DFT results

At the DFT (PBEsol) level, ilmenite TiFeO3 (space group R-3) (-1% uniaxial strain along [0001]) shows a volume of 10.1 Å³ per atom. Measurements on unstrained TiFeO3 (R-3) find a volume of 10.53 Å³/atom (diffraction).
According to DFT (LDA), nickel silicide (NiSi$_2$) (space group Fm$\bar{3}$m, #225) (+1.5% biaxial strain in the (001) plane) has a density of states within about 0.2 eV of the Fermi level of 0.291 states/eV per atom, a mean Fermi velocity of 6.618 10⁵ m/s, an energy relative to the unstrained cell of 2.721 meV/atom and a mean in-plane stress, positive in tension of 2.405 GPa.
According to AM05, orthorhombic NaBBr₄ (space group Cmcm, #63) has a hole mass (harmonic mean over directions) of 2.210 m_e.
At the DFT (PBE) level, magnesium zinc oxide (Mg$_3$Zn$_2$O$_5$) (space group R$\bar{3}$m, #166) (-4.5% biaxial strain in the (0001) plane) shows a volume of 9.2 Å³ per atom.
According to PBE+D3(BJ), AuAlCl4 (space group R-3m) has a formation energy of -0.56 eV per atom.
At the DFT (PBE) level, alpha-quartz GeO2 (space group P3221) (+2% biaxial strain in the (10-10) plane, other dimensions held) shows an energy relative to the unstrained cell of 2.916 meV/atom and a mean in-plane stress, positive in tension of 1.909 GPa.
According to DFT (PBE), hafnium zirconium oxide (HfZr$_4$O$_{10}$) (space group R$\bar{3}$m, #166) (at 9 GPa) has a change in volume of -3.436 %.
At the GW (G0W0 from PBE) level, GeC$_7$ (space group P$\bar{4}$3m, #215) (+1% biaxial strain in the (001) plane) shows a theoretical band gap of 3.20 eV.
According to DFT (PBEsol), delta2-MoN (+0.75% uniaxial strain along [0001]) has a density of states within about 0.2 eV of the Fermi level of 0.479 states/eV per atom, a mean Fermi velocity of 6.974 10⁵ m/s and a uniaxial stress, positive in tension of 5.102 GPa.
According to DFT (PBE), ZrGe$_2$SiO$_8$ (space group C2, #5) has a mean electron effective mass of 0.70 electron masses.
According to LDA (VWN), hafnium titanium molybdenum carbide (HfTiMo$_2$C$_4$) (space group C2/m, #12) (-3% uniaxial strain along [010]) has a theoretical band gap of 0.00 eV.
At the r2SCAN+rVV10 level, tungsten tin niobium sulfide (WSn$_2$NbS$_8$) (space group P3m1, #156) (remark: doubtful: it includes the strain energy of another functional's geometry) shows a formation energy of -0.61 eV per atom.
According to PBE+D3, gallium aluminum arsenide (Ga$_3$AlAs$_4$) (space group P3m1, #156) has a volume of 23.7 Å³ per atom.
At the DFT (PBEsol) level, PbAlGeH (space group P3m1, #156) shows a volume of 18.3 Å³ per atom.
According to DFT (PBEsol), cubic double perovskite Ba$_2$ZnWO$_6$ (+1.2% uniaxial strain along [110]) (remark: without LO-TO splitting) has a highest zone-center phonon frequency of 807 cm⁻¹. In experiments on unstrained Ba2ZnWO6 (Fm-3m), the highest zone-centre phonon is 822 cm⁻¹ (powder, Raman).
At the PET-MAD-S 1.6 (machine-learned potential) level, GaAl$_3$B$_2$N$_6$ (space group P3m1, #156) shows a formation energy of -1.06 eV per atom.